DFT results

When ZnCdGe$_{2}$O$_{6}$ (space group R3, no. 146) is calculated with HSE, the calculated VBM–CBM gap is 3.83 eV.

We ran HSE on Cs$_{2}$GeS$_{3}$ (space group C2/m, no. 12) and found that its calculated VBM–CBM gap is 3.55 eV.

We ran r²SCAN on Rb$_{2}$Si$_{3}$O$_{7}$ (space group R$\bar{3}$m, no. 166) and found that its calculated VBM–CBM gap is 5.72 eV.

When KRbCs$_{2}$I$_{4}$ (space group R$\bar{3}$m, no. 166) is calculated with G0W0 with spin-orbit coupling, the calculated VBM–CBM gap is 6.15 eV.

We ran r²SCAN on BiInCs$_{2}$H$_{2}$ (space group Imm2, no. 44) and found that its calculated VBM–CBM gap is 1.44 eV.

We ran HSE on SnAlCaH (space group P3m1, no. 156) and found that its calculated VBM–CBM gap is 0.90 eV.

When LiMo2Te4F (space group P63/mmc) (start: r²SCAN) is calculated with GW (G0W0@r²SCAN), the calculated VBM–CBM gap is 1.32 eV.

When MoZr$_{6}$Sb$_{2}$ (space group P$\bar{6}$2m, no. 189) is calculated with r²SCAN, the calculated VBM–CBM gap is 0.00 eV.

We ran HSE on PdK$_{2}$F$_{4}$ (space group C2/m, no. 12) and found that its calculated VBM–CBM gap is 4.36 eV.

When ZnF$_{2}$ (space group Fm$\bar{3}$m, no. 225) is calculated with r²SCAN+U, the calculated VBM–CBM gap is 4.30 eV. In the lab, ZnF2 (P42/mnm) shows a band gap of 7.0 eV.

We ran HSE on MgThN2 (space group R-3m) and found that its calculated VBM–CBM gap is 2.44 eV.

We ran HSE on CuGa2S3Br (space group Cm) and found that its calculated VBM–CBM gap is 2.20 eV.

We ran DD-r²SCANH with spin-orbit coupling on Ba$_{2}$NO$_{6}$H$_{3}$ (space group P$\bar{6}$2m, no. 189) and found that its calculated VBM–CBM gap is 6.52 eV.

When ZnCaSi (space group F$\bar{4}$3m, no. 216) is calculated with HSE, the calculated VBM–CBM gap is 0.00 eV.

We ran r²SCAN on kesterite ZnAg$_{2}$GeS$_{4}$ (space group I$\bar{4}$, no. 82) and found that its calculated VBM–CBM gap is 1.45 eV. In the lab, ZnAg2GeS4 (tetragonal, I-42m) shows a band gap of 2.5 eV.

When marcasite-type RuTe$_{2}$ (space group Pnnm, no. 58) is calculated with HSE, the calculated VBM–CBM gap is 1.08 eV. Measurements on RuTe2 (phase not stated) find a band gap of 0.25 eV (thermal gap).

When In$_{2}$KF$_{7}$ (space group Cmmm, no. 65) is calculated with r²SCAN, the calculated VBM–CBM gap is 4.79 eV.

When Cs$_{2}$GeCl$_{4}$ (space group Cmcm, no. 63) is calculated with DD-r²SCANH with spin-orbit coupling, the calculated VBM–CBM gap is 3.85 eV.

We ran HSE on CdOHCl (space group P6$_{3}$mc, no. 186) and found that its calculated VBM–CBM gap is 4.05 eV.

We ran r²SCAN on breithauptite (NiSb) (space group P6$_{3}$/mmc, no. 194) and found that its calculated VBM–CBM gap is 0.00 eV.

We ran r²SCAN+rVV10 on SrRuN (space group P42/mmc) and found that its calculated VBM–CBM gap is 0.00 eV.

We ran HSE on Sn$_{2}$CdBr$_{6}$ (space group C2/m, no. 12) and found that its calculated VBM–CBM gap is 3.23 eV.

We ran r²SCAN+rVV10 on beta-GaSe and found that its calculated VBM–CBM gap is 1.39 eV. In experiments on GaSe (P63/mmc), the band gap is 2.01 eV (295 K, photoluminescence peak).

When BiBaLi (space group P$\bar{6}$m2, no. 187) is calculated with HSE, the calculated VBM–CBM gap is 0.88 eV.